Y2GeI2 (R-3m, no. 166), nanosheet, N = 2 layers by DFT (LDA) -> VBM depth below vacuum 4.72 eV
1T-SnSe2 (P-3m1), sheet, 3 layers by r2SCAN+rVV10 -> VBM depth below vacuum 6.24 eV
Sn3SSe2 (P-3m1), (10-10) surface, 14.4 Å film by DFT-PBE -> VBM depth below vacuum 4.40 eV
cuprite (Cu2O), (111) surface plane, t_film = 9.9 Å by DFT (LDA) -> VBM depth below vacuum 5.25 eV [experiment: ionisation energy 5.78 eV ((111) face, 90 K, 6 eV laser photoemission)]
AlIn2NSb2(11-20) surface (P3m1, no. 156), t_film = 4.1 Å by optB88-vdW -> VBM depth below vacuum 5.14 eV
ordered Mg0.5Zn0.5O(11-20) surface (P3m1, no. 156), t_film = 9.8 Å by DFT-PBE -> VBM depth below vacuum 5.62 eV
AlGaO3(11-20) surface (R-3, no. 148), t_film = 4.9 Å by PBE0@PBE -> VBM depth below vacuum 8.50 eV
AlInO3(001) surface (C2/m, no. 12), t_film = 11.7 Å by DFT-PBE -> VBM depth below vacuum 6.33 eV
CuPt-ordered GaP0.5As0.5(11-20) surface, t_film = 3.9 Å by DFT (r2SCAN) -> VBM depth below vacuum 5.61 eV
SnO2, (001)-oriented film, approximately 8 Å thick by PBE0@PBE -> VBM depth below vacuum 8.27 eV
SnGeSi(110) surface (C2/m, no. 12), H-terminated 7.9 Å slab by DFT-PBEsol -> VBM depth below vacuum 4.94 eV
wurtzite BP(10-10) surface, t_film = 16.5 Å by rSCAN -> VBM depth below vacuum 5.10 eV
zinc-blende SiC(110) surface, H-terminated 6.2 Å slab by DFT-PBEsol -> VBM depth below vacuum 5.07 eV
Hg2AsI(11-20) surface (R3m, no. 160), t_film = 9.0 Å by DFT-PBEsol -> VBM depth below vacuum 5.22 eV
zinc-blende ZnSe (F-43m), (110) surface, 12.0 Å film by revPBE+D3(BJ) -> VBM depth below vacuum 5.56 eV [experiment: ionisation energy 6.82 eV ((110) face)]
InGaSSe, sheet by DFT-PBE (remark: doubtful) -> VBM depth below vacuum 5.86 eV
V2CaO6(010) surface (C2/m, no. 12), t_film = 3.7 Å by DFT-PBE -> VBM depth below vacuum 7.22 eV
TiO2(B), (001) surface plane, t_film = 18.8 Å by DFT (LDA) -> VBM depth below vacuum 7.25 eV [experiment: TiO2 (P42/mnm): ionisation energy 7.36 eV (single crystal, (001) face, photoelectron spectroscopy)]
rock-salt PbSe(110) surface (Fm-3m, no. 225), t_film = 11.0 Å by AM05 -> VBM depth below vacuum 4.43 eV
LiNbO3-type TaLiO3(11-20) surface, t_film = 5.2 Å by DFT-PBE -> VBM depth below vacuum 6.31 eV
SnCs2F6(11-20) surface (P-3m1, no. 164), t_film = 9.4 Å by DFT-PBEsol -> VBM depth below vacuum 8.05 eV
rock-salt SnTe (Fm-3m), (001) surface, 19.2 Å film by HSEsol (remark: doubtful: the step to a band edge, which was taken from another method's bands, may not hold here) -> VBM depth below vacuum 4.51 eV
zinc-blende HgSe (F-43m), (110) surface, 8.7 Å film by DFT (LDA) -> VBM depth below vacuum 5.55 eV [experiment: HgSe (F-43m): ionisation energy 5.8 eV (photoelectric threshold)]
MgSnO2 (P21/m), (010) surface, 3.5 Å film by DFT (r2SCAN) -> VBM depth below vacuum 4.90 eV